Computed values

crystal & symmetry & system & theory & remark & result & observed \\
\hline
tetragonal intermetallic RuCoIr & I4mm, no. 107 & - & GGA-PBEsol & doubtful & lattice constant c 10.81 Å & - \\
hexagonal WPF & P-6m2, no. 187 & - & vdW-DF & - & energy of formation -0.45 eV per atom & - \\
monoclinic HZO (HfZrO4) & Pc, no. 7 & (010) in-plane biaxial strain of +1% & r²SCAN & without LO-TO splitting & top optical phonon 757 cm⁻¹ & - \\
monoclinic ZrWO5 (zirconium tungsten oxide) & Pm, no. 6 & - & r²SCAN & - & volume 13.7 Å³ per atom & - \\
3C-gallium phosphide & - & - & GFN1-xTB (tight binding) & without LO-TO splitting & top optical phonon 300 cm⁻¹ & highest zone-centre phonon 367.3 cm⁻¹ (zinc blende, 300 K, Raman scattering) \\
cubic intermetallic Fe4Co3Pd & Im-3m, no. 229 & - & DFT-LDA & - & volume 11.2 Å³ per atom & - \\
trigonal Ga3AsSb2 & P3m1, no. 156 & ε_[1-100] = +1.2%, uniaxial & DFT-LDA & - & volume 26.1 Å³ per atom & - \\
trigonal In2GaS3 (indium gallium sulfide) & P-3m1, no. 164 & - & PET-OMAD-S (machine-learned potential) & - & volume 20.9 Å³ per atom & - \\
trigonal phosphorus trioxide (P2O3) & P-3m1, no. 164 & at p = 3 GPa & GGA-PBE & - & lattice constant a 3.731 Å; lattice constant c 4.442 Å; density 3.409 g/cm³; mean distance to the nearest neighbour 1.790 Å; mean distance from the P site to its 7 nearest neighbours 2.229 Å & P2O3 (monoclinic, P21/m) at ambient pressure: density 2.135 g/cm³ \\
orthorhombic magnesium aluminate (MgAl2O4) & Imma, no. 74 & - & GGA-PBEsol & - & lattice constant a 5.661 Å; lattice constant b 5.729 Å; lattice constant c 8.062 Å; density 3.614 g/cm³; mean distance to the nearest neighbour 1.847 Å; shortest distance from Al to another atom 1.785 Å & MgAl2O4 (spinel): density 3.6 g/cm³ (polycrystal, true density of electrofused product, pores excluded) \\
tetragonal Ca2TiSnO6 (calcium titanium tin oxide) & P4/mmm, no. 123 & - & PET-OMat-S (machine-learned potential) & - & lowest optical phonon at the zone centre (negative if imaginary) -170.1 cm⁻¹ & - \\
KAlGeO4 & P31c & - & PBE0@PBE & - & calculated smallest direct gap 6.466 eV & - \\
Na4Au3 & Cmmm & - & revPBE & doubtful: it includes the strain energy of another functional's geometry & energy of formation -0.21 eV per atom & - \\
monoclinic Pb4SSeTe2 & C2/m, no. 12 & - & GGA-PBE & doubtful & hole mass (harmonic mean over directions) 0.128 m_e & - \\
orthorhombic GeSiO4 & Cmmm, no. 65 & shear strain of +3% between the [010] and [100] directions & GGA-PBE & without LO-TO splitting & top optical phonon 844 cm⁻¹ & - \\
calcite-type iron borate & - & collinear AFM, moments changing sign from one (0001) plane to the next & HSE03 & - & calculated smallest direct gap 3.238 eV; largest spin moment on one atom 4.240 μB & FeBO3 (R-3c): ordered moment 4.7 μB (for Fe, at 77 K) \\